First-principles data

Sc$_2$GeSiO$_7$ (space group #8) was studied in MS2 (remark: doubtful: it includes the strain energy of another functional's geometry), where its enthalpy of formation equals -2.89 eV atom⁻¹.
Within DFT-PBE, Si (space group #12) (biaxial ε$_∥$ = -0.8%, (001) plane) (remark: without LO-TO splitting) is found to have a highest optical phonon frequency at Γ of 529 cm^-1. In experiments on unstrained Si (diamond cubic, Fd-3m), the highest zone-centre phonon is 520 cm⁻¹ (single crystal, micro-Raman).
Within MACE-MPA-0 (machine-learned potential), CoCu (space group #194) (-0.8% [1-100] uniaxial strain) is found to have an average volume per atom of 11.4 Å³ per atom.
Sr$_2$ZrTiO$_6$ (space group #123) was studied in revPBE (remark: doubtful: it includes the strain energy of another functional's geometry), where its enthalpy of formation equals -3.01 eV atom⁻¹.
Within DFT-PBEsol, Li$_2$BC$_2$ (space group #139) (same cell size and shape as Ga$_2$BC$_2$) is found to have an average nearest-neighbor distance of 1.655 Å and an average distance from the Li site to its 5 nearest neighbors of 2.259 Å.
GaAlN$_2$ (space group #26) was studied in DFT-PBEsol (remark: without LO-TO splitting), where its highest optical phonon frequency at Γ equals 714 cm^-1.
Within DFT-PBE, Si$_3$Ge$_5$ (space group #156) is found to have an average volume per atom of 22.5 Å³ per atom.
Al$_2$SbAs (space group #115) was studied in DFT (r2SCAN), where its bulk modulus B$_0$ equals 64 GPa.